Be₃HCl₅ (space group Cc) was studied in DD-r2SCANH, where its DD-r2SCANH minimum direct gap minus fundamental gap equals 0.11 eV.

Li3ScCl6 (space group C2/m) was studied in PBE, where its theoretical density equals 2.13 g/cc, its formation energy with respect to competing phases equals 30 meV atom⁻¹ and its energy of cohesion equals 3.72 eV/atom.

Ni₅Be₃ (space group P4/mmm) was studied in r²SCAN, where its shear elastic modulus equals 110 GPa and its tensile modulus equals 279 GPa.

Sr₂TlGa (space group Fm-3m) was studied in r²SCAN, where its theoretical density equals 5.93 g/cc and its energy of cohesion equals 2.57 eV/atom.

CoPd (space group P-6m2) was studied in r²SCAN, where its theoretical density equals 10.50 g/cc, its formation energy with respect to competing phases equals 124 meV atom⁻¹, its energy of cohesion equals 4.31 eV/atom and its total density of states (TDOS) at EF equals 0.94 per eV per atom.

Li2NiMnO4 (space group P1) was studied in PBE, where its theoretical density equals 4.62 g/cc, its formation energy with respect to competing phases equals 82 meV atom⁻¹ and its energy of cohesion equals 4.67 eV/atom.

RbAgI3 (space group P21/c) was studied in r²SCAN, where its net spin moment equals 0.00 μB per atom.

GdPt2Sn (space group P63/mmc) was studied in r²SCAN, where its maximum on-site magnetic moment equals 7.06 μB, its magnetic polarization J equals 1.02 T, its magnitude of the spin polarization at the Fermi level equals 5 % and its FM stabilisation energy against the most favourable competing order equals 1 meV per magnetic atom.

Within CCSD(T) on pairs of molecules (with Hartree-Fock, MP2 and D4 for the rest), hydrogen chloride (HCl) (space group Cmc2₁) is found to have a coupled-cluster CCSD(T) lattice energy E_latt of 23.2 kJ/mol.

Within r2SCAN+rVV10, TlCo2SbO6 (space group R-3) (no spin) is found to have a theoretical density of 6.20 g/cc and an energy of cohesion of 4.58 eV/atom.

VSiO3 (space group R-3) was studied in r²SCAN, where its atomic volume equals 9.1 Å³/atom.

Within HSEsol, cesium thallium trichloride (CsTlCl₃) (space group Fm-3m) is found to have a calculated band-gap energy of 1.75 eV. Experimentally, CsTlCl3 (perovskite) has an optical gap of 2.5 eV (approximate).

GaSiBr3 (space group P21/m) was studied in r²SCAN, where its atomic volume equals 31.9 Å³/atom.

NiIrF6 (space group R-3) was studied in r2SCAN+U, where its maximum on-site magnetic moment equals 1.75 μB, its magnetic polarization J equals 0.36 T and its FM stabilisation energy against the most favourable competing order equals 4 meV per magnetic atom.

Ba₂LaFe₃O₉ (space group P-3m1) was studied in r²SCAN, where its maximum on-site magnetic moment equals 3.60 μB, its magnetic polarization J equals 0.00 T and its FM stabilisation energy against the most favourable competing order equals -61 meV per magnetic atom.

Within r²SCAN, Sr2HgS3 (space group C2) is found to have a theoretical density of 4.79 g/cc, a formation energy with respect to competing phases of 27 meV atom⁻¹ and an energy of cohesion of 3.86 eV/atom.

Within PBE, lanthanum titanium oxynitride (LaTiO₂N) (space group Pnma) is found to have a net spin moment of 0.00 μB per atom.

Within r2SCAN+rVV10, CsCuTe₄ (space group P2₁2₁2₁) is found to have a net spin moment of 0.00 μB per atom.

Within r²SCAN, RbKPt3Au2 (space group R-3m) (no spin) is found to have a theoretical density of 10.41 g/cc, an energy of cohesion of 3.74 eV/atom and a total density of states (TDOS) at EF of 0.69 per eV per atom.

Within r²SCAN, Li5Cr3O8 (space group C2) is found to have a heat of formation of -2.29 eV/atom.

Within r2SCAN+U, K₂CoI₃F (space group Cm) is found to have a heat of formation of -1.50 eV/atom.

Within r2SCAN+D4, hexaiododisilane (SiI₃) (space group R-3) is found to have an atomic volume of 42.4 Å³/atom. In the lab, it shows a volume of 40.90 Å³/atom (173 K, diffraction).

Within r²SCAN, PtRhO₃F (space group Pm) is found to have a r2SCAN electronic dielectric constant of 14.96.

Within r2SCAN+U, K₂MnVO₄ (space group Pc) is found to have a net spin moment of 0.00 μB per atom.